An atomically thin sheet of AsSbSTe2 (in-plane strain: +1.5%, biaxial) was studied in AM05 (remark: doubtful), where its ionization potential (IP) equals 5.8 eV.
Within r²SCAN, SnGeO4 (Pnc2) (+3% biaxial strain in the (001) plane) is found to have a distance from oxygen to the furthest atom in its first coordination sphere of 2.120 Å and a strain along the (001) plane normal of -2.478 %.
Within GGA-PBE, Y2GaIn2As (Amm2) is found to have a unit-cell edge length a of 6.017 Å, a lattice parameter b of 4.463 Å, a c of 10.48 Å, a density of 6.512 g/cm^3, an average nearest-neighbor distance ⟨d_NN⟩ of 2.968 Å and a smallest first-neighbour distance of arsenic of 2.971 Å.
LiCaF3 (Pm-3m) was studied in PET-MAD-S 1.6 (machine-learned potential), where its ΔH_f equals -3.7 eV atom⁻¹.
Within GFN1-xTB (tight binding), NbWMo2S8 (Cm) (+2.4% uniaxial strain along [010], other dimensions held) (remark: doubtful: the average over energy may be far from the value at the Fermi level itself, and can even change the other way) is found to have a density of states N(E) averaged over approximately E_F ± 0.4 eV of 0.364 states/eV per atom.
half-Heusler yttrium platinum bismuthide (-4.5% (111) biaxial strain) was studied in revPBE, where its frequency of the lowest Γ-point optical mode (negative values denote imaginary frequencies) equals 102.7 cm⁻¹.
Within GGA-PBEsol, ZrTa2NbN4 (P2/m) is found to have a ΔH_f of -1.3 eV atom⁻¹.
Within r²SCAN, B2 PdAl is found to have a density of 7.789 g/cm^3, an average nearest-neighbor distance ⟨d_NN⟩ of 2.643 Å, a unit-cell edge length a of 3.052 Å and a mean distance between the aluminum site and the 8 closest atoms of 2.643 Å. Measurements on it find a density of 7.812 g/cm³ (cubic, phase stable above 1128 K, X-ray) and a = 3.036 Å (CsCl type, high-temperature form).
Ge5Si (P3m1) (+2% (0001) biaxial strain) was studied in GGA-PBEsol, where its frequency of the lowest Γ-point optical mode (negative values denote imaginary frequencies) equals 54.95 cm⁻¹.
Within GGA-PBE, PdNiSi4 (R-3m) is found to have a density of 5.139 g/cm^3, an average nearest-neighbor distance ⟨d_NN⟩ of 2.388 Å, a unit-cell edge length a of 3.965 Å, a c of 19.75 Å and a mean distance between the palladium site and the 8 closest atoms of 2.493 Å.
Within PET-OMat-S+D3(BJ) (machine-learned potential), Sb4S3Te3 (C2/m) is found to have a K_0 of 32 GPa.
Within PET-OMat-S (machine-learned potential), CrTi6C4Zr (P-6m2) is found to have an atomic volume of 13 Å³ per atom.
Within LDA, CuFeI4 (Cm) (-4.5% biaxial strain parallel to (001), zero out-of-plane strain) is found to have a density of states N(E) averaged over approximately E_F ± 0.2 eV of 1.067 states/eV per atom, a spin polarisation near the Fermi level of -28.18 % and a largest single-site spin moment (m_max) of 3.161 μ_B.
Within GW (G0W0 from LDA), HfTiO4 (hafnium titanate) (P-4m2) is found to have a calculated minimum direct energy gap of 4.045 eV.
Within GGA-PBE, rock-salt NaCl (Fm-3m) is found to have a calculated minimum direct energy gap of 4.995 eV. When it is measured, the band gap is 8.6 eV (NaCl structure).
SnWO5 (Pmn2_1) (-4.5% (010) biaxial strain) was studied in r²SCAN, where its avg. in-plane stress (+ = tension) equals -21.96 GPa.
TaP (tantalum phosphide) (P-6m2) was studied in vdW-DF-C09, where its atomic volume equals 16 Å³ per atom.
Mg2CdZn3O6 (Cm) was studied in HSE06@PBE, where its calculated energy gap equals 2.8 eV.
Within GGA-PBE, W7Co (Im-3m) is found to have a density of states N(E) averaged over approximately E_F ± 0.2 eV of 0.704 states/eV per atom, a spin polarisation near the Fermi level of -11.07 % and a largest single-site spin moment (m_max) of 1.391 μ_B.
tetragonal CsO2 (I4/mmm) (-2.4% biaxial strain in the (001) plane) was studied in LDA, where its atomic volume equals 20 Å³ per atom. Experiment gives unstrained CsO2 (I4/mmm) a volume of 24.55 Å³/atom (diffraction).
breithauptite (nickel antimonide) (+2% (0001) biaxial strain) was studied in r²SCAN, where its strain along the (0001) plane normal equals -1.688 %.
InPbTe (R-3m) (at a pressure of 6 GPa) was studied in rev-vdW-DF2, where its volumetric strain equals -16.16 %.
Within r²SCAN, NaAgSc2Te2Se2 (P4/mmm) (strained +5.4% in shear between [110] and [001]) is found to have an average nearest-neighbor distance ⟨d_NN⟩ of 2.859 Å, a smallest first-neighbour distance of scandium of 2.859 Å and a distance from scandium to the furthest atom in its first coordination sphere of 2.939 Å.
Within GGA-PBE, thortveitite-type magnesium pyroarsenate (-3% (010) biaxial strain) is found to have a distance from oxygen to the furthest atom in its first coordination sphere of 1.725 Å and a strain along the (010) plane normal of 3.210 %.